* cubic SnCs2Br6 (111) surface, d_slab = 12.5 Å: GGA-PBEsol surface energy 0.07 J/m2
* rutile HfO2 (P42/mnm): GGA-PBE mean atomic volume 12.9 A^3/atom; vs expt.: HfO2 (P21/c): volume = 11.53 Å³/atom (diffraction)
* cubic AlF3, V_Al^{0}, supercell size: 32 atoms, chemical potential limit: Al-rich: LDA (remark: doubtful: it includes the strain energy of another functional's geometry) E_form 18.63 eV
* ordered PbS0.5Se0.5 (R-3m, no. 166): SCAN calculated widest gap in the density of states around E_F 0.493 eV, calculated energy separation between the highest filled and lowest empty states 0.493 eV; vs expt.: PbS0.5Se0.5 (alloy, Fm-3m): band gap = 0.33 eV (300 K)
* Sc6AlInN8 (Pmm2): r²SCAN mass density 4.828 g/cc, nearest-neighbor distance averaged over all atoms 2.204 Å, lattice parameter a 3.158 Å, b lattice parameter 4.503 Å, lattice constant c 12.67 Å, average nearest-neighbor distance around In (CN = 6) 2.313 Å
* ordered HfS1.5Se0.5 (Cm, no. 8): rVV10 lowest optical-branch frequency at the BZ center (negative for an imaginary mode) 51.68 cm^-1
* VNbTi2O8 (Immm, no. 71): GGA-PBEsol calculated E_gap 0.00 eV
* FeLiN (11-20) surface (P6_3mc, no. 186), d_slab = 5.9 Å: GGA-PBEsol (remark: doubtful) calculated E_gap 0.00 eV
* Sn2Mo (P6_222, no. 180): LDA enthalpy of formation 0.10 eV per atom
* PbSe, sheet: r²SCAN electron affinity 2.95 eV
* TiV3O8 (Cmmm): HSEsol largest single-site spin moment (m_max) 0.828 μ_B
* MoW2Ta2 (010) surface (Fmm2, no. 42), d_slab = 4.6 Å: PET-MAD-S 1.6 (machine-learned potential) surface energy 2.96 J/m2
* Pd5Ca (P6/mmm, no. 191): PET-OMat-S (machine-learned potential) enthalpy of formation -0.37 eV per atom
* MgCaLi4Si2 (R3m, no. 160), V_Mg^{0}, 32-atom host supercell, chemical potentials taken from the elemental phases: GGA-PBEsol E_form 0.22 eV
* Y2Si3N4O3 (P-421m): PW91 calculated E_gap 2.88 eV
* AlGaInAs3 (P3m1, no. 156), V_As^{0} (next to 3 Al and 1 In), 24 atoms/cell: HSE06 (remark: doubtful) total spin magnetic moment of the cell 0.500 μ_B, largest single-site spin moment (m_max) 0.032 μ_B
* Si6C5Ge (Pmm2), neutral Ge-on-C antisite (site 1 of 3), 48-atom cell, from the pure elements: r²SCAN E_form 3.88 eV
* CoMnLi2As2 (001) surface (P-4m2, no. 115), d_slab = 12.5 Å: MACE-MPA-0 (machine-learned potential) surface energy 0.32 J/m2
* FeNi (P-6m2, no. 187): r²SCAN average DOS within approximately ±0.2 eV of the Fermi level 0.699 states/eV per atom, average Fermi velocity 3.871 10⁵ m/s, near-E_F spin polarization -62.64 %, largest single-site spin moment (m_max) 2.728 μ_B; vs expt.: Fe0.5Ni0.5 (alloy, Fm-3m): ordered moment = 2.54 μB (single crystal, for Fe, 300 K, disordered, neutron scattering)
* CaI2 (001) surface (Pnnm, no. 58), d_slab = 9.1 Å: PET-MAD-S 1.6 (machine-learned potential) surface energy 0.28 J/m2
* ordered In0.8Al0.2P0.2As0.8 (11-20) surface (R3m, no. 160), d_slab = 4.3 Å: r²SCAN ionisation energy 5.52 eV
* Sn3Au (110) surface (P4/mmm, no. 123), d_slab = 4.2 Å: GGA-PBEsol calculated E_gap 0.00 eV
* ordered InGa0.5Al0.5Se3 (Cm, no. 8), atomically thin sheet, number of layers: 1: PET-OMat-S+D3(BJ) (machine-learned potential) enthalpy of formation -0.49 eV per atom
* SnGe3 (I-42d): GFN1-xTB (tight binding) (remark: doubtful: the cell and its end members may not have kept one structure) mixing energy relative to Sn and Ge in the I41/amd structure -182.4 meV per atom